| compound | symmetry | case | theory | result | observed |
|---|---|---|---|---|---|
| orthorhombic AlB2N3 | Cmc21, #36 | - | GW (G0W0 from PBEsol) | theoretical smallest direct gap 6.308 eV | - |
| rhombohedral SbInNi2O6 | R3, #146 | - | HSE03 | theoretical smallest direct gap 2.421 eV; maximum site-projected spin moment 1.683 μ_B | ordered moment 1.89 μB (trigonal corundum-related Ni3TeO6 type, for Ni, 1.7 K, neutron powder diffraction) |
| Zn2HfSnO6 | R3 | - | revPBE | theoretical smallest direct gap 2.797 eV | - |
| orthorhombic HfGeSi2O8 | Pmmm, #47 | +1.2% uniaxial strain along [100] | GLLB-SC | theoretical smallest direct gap 3.895 eV | - |
| orthorhombic PbRbI2Br | Pmmm, #47 | at 8 GPa | LDA | theoretical smallest direct gap 1.280 eV | - |
| tetragonal TaRb3O8 | I-42m, #121 | -1.2% uniaxial strain along [100] | GGA-PBEsol | theoretical smallest direct gap 3.612 eV | - |
| ilmenite NbLiO3 | - | +2.4% biaxial strain in the (0001) plane | r²SCAN+D3(BJ) | theoretical smallest direct gap 4.333 eV | unstrained NbLiO3 (R3c): smallest direct gap 4.0 eV (single crystal, 298 K, direct transition) |
| MgS | F-43m | -0.75% uniaxial strain along [111] | WC | theoretical smallest direct gap 3.255 eV | - |